First-principles data

* monoclinic Hg₃Tl₂S₄ (space group No. 15): GGA-PBEsol volume 25 Å³ per atom [experiment: volume = 25.07 Å³/atom (293 K, diffraction)]
* SrCaSiO4 (space group Pnma): r²SCAN volume 15 Å³ per atom [experiment: SrCaSiO4 (Pna21): volume = 13.21 Å³/atom (diffraction)]